Simulation summary

Crystal & Space group & System & Theory & Remark & Volume [Å³/atom] & experiment \\
\hline
lanthanum palladium copper oxide La2PdCuO6 & R-3 & - & SevenNet-l3i5 (machine-learned potential) & - & 13 & - \\
Ce2Se2BrCl & P-4m2 & - & GGA-PBEsol & - & 24 & - \\
KNaZn3O4 & Cm & +2.25% biaxial strain in the (001) plane & MACE-MPA-0 (machine-learned potential) & - & 14 & - \\
Mo2GaC MAX phase & P6_3/mmc & -1.6% uniaxial strain along [0001] & PET-MAD-S 1.6 (machine-learned potential) & - & 13 & - \\
InFeGaF6 & C2 & - & GGA-PBEsol & - & 16 & - \\
rock-salt CdTe & - & - & r2SCAN meta-GGA & - & 28 & CdTe (F-43m): volume 34.01 Å³/atom (diffraction) \\
intermetallic Nb10Mo & C2/m & at 4 GPa & PET-OMat-S (machine-learned potential) & - & 18 & - \\
PbSi4C3Ge2 & Imm2 & - & DFT-LDA & - & 16 & - \\
intermetallic Cd5Cu3 & I4mm & - & PET-MAD-S 1.6 (machine-learned potential) & - & 17 & - \\
ullmannite-type IrBiSe & - & -0.8% uniaxial strain along [111] & SevenNet-l3i5 (machine-learned potential) & - & 22 & - \\
SnPbAs2 & R3m & - & r2SCAN+rVV10 & - & 25 & - \\
molybdenum nitride MoN & P6_3/mmc & -1.5% biaxial strain in the (11-20) plane & GGA-PBEsol & - & 10 & unstrained MoN (P63mc): volume 10.01 Å³/atom (diffraction) \\
intermetallic NbRu4Mo & C2/m & - & GGA-PBEsol & - & 15 & - \\
intermetallic NbCu2Co & P4/mmm & - & SCAN+rVV10 & - & 13 & - \\
Cd5S2SeTe2 & Cm & - & Stillinger-Weber (force field) & - & 29 & - \\
zirconium platinum sulfide ZrPt2S6 & C2/m & -1% uniaxial strain along [010] & rev-vdW-DF2 & - & 20 & - \\
Na2TeO4 & Cmcm & - & MACE-MPA-0 (machine-learned potential) & - & 16 & Na2TeO4 (Pbcn): volume 13.22 Å³/atom (diffraction) \\
intermetallic Fe8Rh3Pt2Ni3 & Amm2 & - & SevenNet-0 (machine-learned potential) & doubtful: it relaxed to a cell whose proportions differ from the given one's by over 8% & 13 & - \\
intermetallic ZnBi2 & P-3m1 & - & PET-OMat-S (machine-learned potential) & doubtful: it relaxed to a cell whose proportions differ from the given one's by over 8% & 29 & - \\
TiSn4S4Se6 & P3m1 & - & rev-vdW-DF2 & - & 24 & - \\
Mg4SSe2Te & C222 & +1.6% uniaxial strain along [001] & PET-OMat-S (machine-learned potential) & - & 28 & - \\
tin antimonide SnSb3 & R-3m & - & MS-PBEl & - & 29 & - \\
Pd3Ta2S8 & P-3m1 & - & HSE06+D3(BJ) & - & 23 & - \\
MgMnSi & P4/nmm & - & HSE06 hybrid DFT & doubtful & 18 & - \\